DFT results

According to r2SCAN+rVV10, the (110) facet of ordered In$_{1.5}$Al$_{0.5}$Cl$_{3}$ in Cmc2$_{1}$ has a surface energy σ of 0.11 J m⁻². At the HSE06 level, double perovskite NaLa$_{2}$TaO$_{6}$ shows a calculated minimum direct energy gap of 5.91 eV, a crystallographic density D$_{x}$ of 6.89 g/cm3 and a formation energy with respect to competing phases of -2 meV/atom. At the r2SCAN+U level, CuMgP$_{2}$O$_{7}$ in P-1 shows a magnetization M of 0.00 μ_B/atom. At the r2SCANh, of the electrons alone, at long wavelengths level, Sr2Ti3O8 in Cmmm shows a birefringence Δn of 0.189 and a RI of 2.339. According to r2SCAN, Sr$_{4}$MnAs$_{4}$ in P4$_{2}$/nmc has an atomic volume of 29.3 Å³ per atom. At the r2SCAN+U level, ordered In$_{0.5}$Ga$_{0.5}$F$_{3}$ in R-3 shows a magnetization M of 0.00 μ_B/atom. At the a fit to the RPA's screening (on r2SCAN's bands) level, CdAlSbS in R3m shows a range-separation parameter of the model dielectric function of 1.17 Å⁻¹. According to r2SCAN+rVV10, BaMg2S3 in Immm has an atomic volume of 22.9 Å³ per atom. According to r2SCAN, the (110) facet of alpha-PbO2-type SnO$_{2}$ has a surface energy σ of 1.50 J m⁻². At the r2SCAN level, ScHf$_{6}$N$_{8}$ in Fm-3m shows a plasma energy ħω_p (r2SCAN) of 5.49 eV, a r2SCAN resistivity of a square wire of width 8 nm at room temperature of 26.5 μΩ-cm, a resistivity due to phonon scattering at 77 K, calculated with Ziman's formula of 1.69 μΩ-cm, a Drude relaxation time at room temperature (r2SCAN) of 9.9 fs, a temperature coefficient of the phonon-limited resistivity at room temperature in r2SCAN of 0.449 % per K and a maximum-to-minimum directional resistivity ratio from the r²SCAN functional of 1.00. At the r2SCAN level, KNO$_{2}$ in P2$_{1}$/c shows a magnetization M of 0.00 μ_B/atom. According to HSE06, ZrSbO$_{4}$ in P-1 has a calculated minimum direct energy gap of 3.70 eV and a calculated E$_{g}$^SOC of 3.64 eV. According to a photodiode's simulation (drift-diffusion, with HSE06's gap and AMSET on r2SCAN's bands), KSbP$_{2}$Se$_{6}$ in P2$_{1}$ has a PD bandwidth of 0.17 GHz, a bandwidth-efficiency product (BEP) of 0.17 GHz, a saturation current density J$_{sat}$ of 13.8 A/cm² and a quantum efficiency under 355 nm illumination of 100 %. According to HSE06, Rb$_{2}$TeO$_{3}$ in C2/m (remark: without LO-TO splitting) has an ω$_{max}$(Γ) of 793 cm^-1. According to Meep, on r2SCAN+rVV10 with the gap of HSE06, γ-Sn$_{3}$N$_{4}$ (gap: HSE06) has a mask's best-focus shift between two pitches of 14.3 nm and a dense L/S contrast of the mask of 99.7 %. At the r2SCAN with the coupling to phonons level, BaPd5 in P6/mmm shows a r2SCAN electronic specific heat coefficient γ, including any spin-orbit correction of 17.58 mJ/(mol K²). According to r2SCAN+rVV10, NaBiSe2 in R-3m has a bulk modulus K of 41 GPa. According to r2SCAN+rVV10, Tm5Sb2 in Cmcm has a crystallographic density D$_{x}$ of 9.60 g/cm3, a formation energy with respect to competing phases of 26 meV/atom and a N(E$_{F}$) of 0.82 per eV per atom. At the r2SCAN level, the (100) facet of Mo$_{3}$Fe$_{3}$C in Fd-3m shows a work function Φ of 3.89 eV. At the r2SCAN level, Mg3ReN4 in Pmn21 shows a formation enthalpy of -0.77 eV/atom. According to r2SCAN, the (110) facet of BeZnSn$_{2}$As$_{4}$ in I-4 has a surface energy σ of 0.74 J m⁻². At the r2SCAN+rVV10 level, NdPdBi in F-43m (remark: 4f levels left out) shows a calculated minimum direct energy gap of 0.59 eV. At the r2SCAN level, the (100) facet of Mn$_{3}$Rh$_{13}$ in Im-3m shows a surface energy σ of 2.47 J m⁻². At the r2SCAN level, MgAl$_{2}$Ge$_{2}$ in P-3m1 shows a spectral width of the hyperbolic region of 0.00 eV, a metric chroma (C*) of 7, a lightness L* of 78, a redness (a*) of -3, a b* value of -6 and a lowest of the three principal plasma energies of 1.45 eV. At the r2SCAN level, the (312) facet of Ta$_{2}$Be in I4/mcm shows a work function Φ of 4.31 eV. According to r2SCAN, VFe in Fd-3m has a largest atomic magnetic moment of 2.23 μ_B, a saturation magnetisation μ_0M_s of 0.14 T and a Fermi-level spin polarization magnitude of 28 %. As measured, VFe (Pm-3m) has an ordered moment of 0.9 μB (for Fe, ordered alloy, sublattice average, slight atomic disorder, neutron diffraction). As measured, VFe (Pm-3m) has a saturation moment per atom of 0.41 μB (saturation magnetisation). At the r2SCAN, for the best-conducting or the mean polarisation level, Zr$_{3}$Te$_{2}$ in I4/mmm (remark: above a zero of ε1 at 0.79 eV that is too damped to count) shows an E$_{pl}$ of the lowest plasmon mode (best-conducting or average polarization) of 17.60 eV. According to r2SCAN, Cr$_{2}$TiTe$_{4}$ in C2/m has a volume-normalized absorption cross-section of a small spherical particle in water, averaged over λ = 400–700 nm of 12.4 μm² per μm³. At the r2SCAN level, the (001) facet of PrMo$_{2}$Si$_{2}$C in P4/mmm shows a surface energy σ of 1.60 J m⁻². According to r2SCAN, the (22-1) facet of Zr$_{8}$O$_{3}$N in P2/m has a work function Φ of 3.11 eV. At the r2SCAN level, FeGa$_{2}$Al$_{6}$ in P-1 shows a bulk modulus K of 82 GPa. At the r2SCAN+rVV10 level, AgGaSnSe$_{4}$ in I-4 shows a highest principal lattice thermal conductivity (LTC) at room temperature from an r2SCAN phonon BTE calculation of 2.28 W/mK.